strontium aluminum gallium oxide Sr6AlGaO2 (space group Fm-3m) by HSE12 => D(E) averaged from about 0.4 eV below to about 0.4 eV above EF 0.552 states/eV per atom, maximum zone-centre vibrational frequency of the computational cell 295.7 cm-1
Ca5SbP2 (space group Fmmm), S substitutional on P, 1 in 8 by r²SCAN+SOC (remark: doubtful: it includes the strain energy of another functional's geometry) => substitutional energy -1.23 eV
intermetallic Ru2Ir2Co5Pt (space group C2/m) by PBEsol => mean interatomic distance between iridium and its 12 nearest neighbouring atoms 2.594 Å
intermetallic MgV2Rh3 (space group P4/mmm) by HSE06 => D(E) averaged from about 0.2 eV below to about 0.2 eV above EF 0.714 states/eV per atom
intermetallic Ta2RhAl3 (space group P6_3/mmc), vanadium substitutional on Ta, 1 in 12 by r2SCAN => substitutional energy 0.68 eV
La2Ni2GeSi (space group P4mm), Zn substituting for Si, 1 in 4 by PBEsol => D(E) averaged from about 0.4 eV below to about 0.4 eV above EF 0.804 states/eV per atom
CuO (space group P42/mmc), F substituting for O, 5% F by LDA => D(E) averaged from about 0.4 eV below to about 0.4 eV above EF 0.578 states/eV per atom
barium strontium vanadium oxide BaSr2V2O8 (space group R3m) by r2SCAN => formation energy from the elements -3.15 eV/atom
Hf3W3C4Si2 (space group P3m1) by MACE-MPA-0 (machine-learned potential) => B0 224 GPa
Fe3Co2PtNi6 (space group Pmm2), neutral Ni-on-Fe antisite (next to 2 Co and 10 Ni), 48-atom cell by r2SCAN => mean radial shift ⟨Δr⟩ of the defect's first neighbours (negative if inward) -0.009 Å, max. displacement of host atoms 0.015 Å
Ti2Co2NiSi4 (space group P-3m1), (11-20) surface, 5.7 Å film by HISS => work function φ 4.37 eV
SnGe4Si (space group Cm) by PBEsol => V/N 24.1 Å³ per atom
Al4AsSb3 (space group I-42m), neutral Sb vacancy (site 3 of 3), 32-atom cell, from the pure elements by r2SCAN => formation energy E_f 4.06 eV
yttrium ruthenium iridium silicide Y2RuIr3Si4 (space group C222), Al substitutional on Si (site 2 of 3), 1 in 12 by r2SCAN => D(E) averaged from about 0.4 eV below to about 0.4 eV above EF 0.475 states/eV per atom
intermetallic Mn3Fe (space group P6_3/mmc), (10-11) surface plane, 11.5 Å film by LDA => work function φ 4.50 eV
MgCO3 (space group P321), neutral C interstitial, 45-atom cell, from the pure elements by LDA (remark: doubtful: it includes the strain energy of another functional's geometry) => formation energy E_f 5.03 eV
AlInPAs (space group Pmn2_1), (100) surface plane, 10.2 Å film by r2SCAN => conduction band minimum below the vacuum level 4.16 eV
scandium indium nitride Sc6InN7 (space group R-3), neutral N vacancy (next to 1 In and 5 Sc), 28-atom cell, from the pure elements by PBEsol => formation energy E_f 2.83 eV
zirconium osmium arsenide ZrOsAs (space group P31m), Sb substitutional on As (next to 6 Os and 3 Zr), 1 in 9 by HSE03 (remark: doubtful: the cells may differ in a second way, such as a distortion that only some of them made, so their differences needn't come from the stated change) => D(E) averaged from about 0.4 eV below to about 0.4 eV above EF 0.377 states/eV per atom
MgIr2In (space group Fm-3m), (110) surface, 6.7 Å film by optB88-vdW => work function φ 4.59 eV
manganese bismuth selenide MnBi2Se4 (space group I4_1/amd) by PBEsol+DMFT => long-time d-shell moment in the paramagnet (maximum over sites) 4.727 Bohr magnetons, maximum instantaneous local moment of a d shell 4.758 Bohr magnetons
SiGe (space group R3), neutral antisite Ge on the Si sublattice (next to 4 Ge), 32-atom cell, Ge-rich by LDA (remark: doubtful: it includes the strain energy of another functional's geometry) => formation energy E_f 0.24 eV
UNi5 (space group F-43m) by HSE06 (remark: doubtful: it includes the strain energy of another functional's geometry) => formation energy from the elements -0.16 eV/atom [expt.: formation enthalpy = -237.2 kJ/mol, or -0.4098 eV/atom (295 K, solution calorimetry in liquid aluminium)]
intermetallic AgCuZn2 (space group R-3m) by PBEsol => a-axis lattice constant 2.749 Å, c lattice constant 25.66 Å, mass per unit volume 8.966 g cm⁻³, mean nearest-neighbour distance 2.602 Å, shortest interatomic contact 2.553 Å